{"formula": "orthorhombic CsMo2NdO8", "sg": "Pccm", "xc": "r2SCAN+rVV10", "ρ_calc [g/cm³]": 5.01, "E_hull (compound itself excluded from the hull) [meV/atom]": -29}
{"formula": "S5O8Cl6", "sg": "C2", "xc": "r2SCAN+D4", "volume per atom [A^3/atom]": 21.1}
{"formula": "orthorhombic ordered Ga2Se0.5S2.5", "sg": "Pmm2", "xc": "r2SCAN+rVV10", "net spin moment [Bohr magnetons per atom]": 0.00}
{"formula": "cubic Cl6Rb2Se", "sg": "Fm-3m", "xc": "r2SCAN+rVV10", "shear elastic modulus [GPa]": 11, "Young's modulus E [GPa]": 27}
{"formula": "tetragonal AuCoGa3", "sg": "P4/nmm", "xc": "DFT-r2SCAN", "volume per atom [A^3/atom]": 15.9}
{"formula": "triclinic AuI5Mo3Se", "sg": "P-1", "case": "spin-paired calculation", "xc": "DFT-r2SCAN", "ρ_calc [g/cm³]": 4.93, "atomization energy per atom [eV per atom]": 3.34}
{"formula": "monoclinic AuCl7Ta", "sg": "C2", "xc": "r2SCAN+D4", "heat of formation [eV per atom]": -1.22}
{"formula": "orthorhombic perovskite lanthanum chromite", "xc": "r2SCAN+U", "net magnetization μ_0M due to spin canting [mT]": 7.4}
{"formula": "Ho2Au", "sg": "I4/mmm", "xc": "DFT-r2SCAN", "volume per atom [A^3/atom]": 25.7, "experiment": "Ho2Au (Pnma): volume 25.34 Å³/atom (diffraction)"}
{"formula": "tetragonal Cu4S5Sn", "sg": "I-4", "xc": "DFT-PBEsol", "ρ_calc [g/cm³]": 4.83, "Fermi-level density of states [per eV per atom]": 0.49}
{"formula": "orthorhombic NiSi3Y", "sg": "Cmcm", "xc": "DFT-r2SCAN", "K_0 [GPa]": 128}
{"formula": "NaTlO2", "sg": "R-3m", "xc": "DFT-r2SCAN", "volume per atom [A^3/atom]": 13.4}
{"formula": "AgPS3", "sg": "C2/m", "xc": "DFT-HSE06", "calculated E_g (direct) [eV]": 2.63}
{"formula": "β-manganese dioxide", "xc": "PBE+U", "net spin moment [Bohr magnetons per atom]": 0.00}
{"formula": "orthorhombic O6Pa2Sr", "sg": "Cmmm", "xc": "DD-r2SCANH with spin-orbit coupling", "E_g^dir − E_g (DD-r2SCANH) [eV]": 0.02}
{"formula": "CoTiF6", "sg": "R-3", "xc": "DFT-r2SCAN", "volume per atom [A^3/atom]": 13.0}